Calculated properties

When TaTiSi4 (space group F222, no. 22) is calculated with PET-OMAD-S (machine-learned potential), the formation energy from the elements is -0.63 eV per atom.

As measured, WSi2 (I4/mmm) has a work function of 4.7 eV (300 K). When the (0001) surface of hexagonal WSi2 (space group P6422) (4.4 Å film) is calculated with rVV10, the work function Φ is 4.47 eV.

When Zn2CuMn (space group P4/mmm, no. 123) is calculated with SevenNet-l3i5 (machine-learned potential), the volume per atom is 13.2 Å³ per atom.

When a neutral Ga monovacancy (site 2 of 4) in Ga2InAs3 (space group P1, no. 1) (24-atom supercell, elemental reference states) is calculated with PET-OMat-S (machine-learned potential), the energy of formation is 2.95 eV.

We ran DFT-r2SCAN on a (010) slab of orthorhombic PdGe (5.4 Å thick film) and found that its electronic DOS in a window of about ±0.4 eV centered on the Fermi energy is 0.420 states/eV per atom.

When Ga3ScO6 (space group R3, no. 146) is calculated with PBE+rVV10L, the theoretical electronic band gap is 3.03 eV.

When V substituting for Nb in NbO2 (space group I41/a) (1 in 8) is calculated with DFT-PBE (remark: doubtful: the moment doesn't fit the electron count, so bands are partly filled on this k-mesh), the total spin moment ms of the cell is 3.231 μB and the largest on-site spin moment is 2.040 μB.

We ran HSE03 on CrZrCN (space group P3m1, no. 156) and found that its largest on-site spin moment is 2.308 μB.

We ran PBE+D3 on a 2D form of InAgI4 (space group P2/m, no. 10) (1 ML) and found that its formation energy from the elements is -0.66 eV per atom.

In the lab, AlAs (F-43m) shows an ionisation energy of 6 eV. When a (10-10) slab of wurtzite AlAs (10.5 Å thick film) is calculated with DFT (LDA), the VBM depth below vacuum is 5.54 eV.

When a (100) slab of IrSbS (space group Pmn2_1, no. 31) (3.8 Å thick film) is calculated with DFT-HSE06, the VBM depth below vacuum is 5.10 eV.

When SnPb4Se5 (space group I4/mmm, no. 139) is calculated with PET-MAD-S 1.6 (machine-learned potential), the volume per atom is 29.2 Å³ per atom.

When a neutral Sb monovacancy in SnSb2S2Te2 (space group R-3m, no. 166) (28-atom supercell, elemental reference states) is calculated with DFT-r2SCAN, the energy of formation is -0.23 eV.

When a (11-20) slab of ordered Hg0.5Zn0.5Se0.5Te0.5 (space group P3m1, no. 156) (6.4 Å thick film) is calculated with DFT-HSE06, the theoretical minimum direct band gap is 2.242 eV.

As measured, bulk SiO2 (P42/mnm) has an optical gap of 8.75 eV (single crystal, 290 K, optical absorption threshold). When a (001) slab of low cristobalite (SiO2) (10.6 Å thick film) is calculated with DFT-r2SCAN, the theoretical minimum direct band gap is 4.162 eV.

When a (100) slab of NiCo2Fe3 (space group Cmmm, no. 65) (3.9 Å thick film) is calculated with DFT-PBE, the net spin moment is 2.14 μB/atom.

Measurements on bulk GeO2 (rutile, P42/mnm) find a band gap of 4.6 eV. We ran DFT-r2SCAN on a (001) slab of cristobalite-type GeO2 (space group P4_12_12, no. 92) (7.2 Å thick film) and found that its theoretical electronic band gap is 2.85 eV.

We ran DFT (LDA) on a 2D form of BiSb5Se3Te6 (space group Cm, no. 8) (1 ML) and found that its conduction band minimum below the vacuum level is 4.69 eV.

When a sheet of SbNbSe4 (space group P2/m) (2 layers) is calculated with PBE+D3(BJ), the electronic DOS in a window of about ±0.2 eV centered on the Fermi energy is 0.192 states/eV per atom.

We ran DFT-r2SCAN on a (100) slab of HfSi (thickness ≈ 14 Å, Sc substituted for the outermost Hf) and found that its theoretical electronic band gap is 0.00 eV.

When the (100) surface of PrFe2GaSb (space group I4mm) (6.1 Å film) is calculated with DFT (LDA) (remark: doubtful), the electronic DOS in a window of about ±0.2 eV centered on the Fermi energy is 1.482 states/eV per atom.

When ordered Ga0.8Al0.2Sb (space group Imm2, no. 44) is calculated with PET-MAD-S 1.6 (machine-learned potential), the ΘD (elastic) is 247.8 K.

Measurements on GaSe (phase not stated) find an electron affinity of 3.35 eV. When a 2D form of 4H-GaSe (3L) is calculated with HSE06@PBE, the conduction band minimum below the vacuum level is 3.56 eV.

In experiments on bulk Ti2MgO5 (pseudobrookite, Cmcm), the band gap is 3.4 eV. We ran DFT-PBEsol on a (001) slab of karrooite (Ti2MgO5) (10.0 Å thick film) and found that its theoretical minimum direct band gap is 2.643 eV.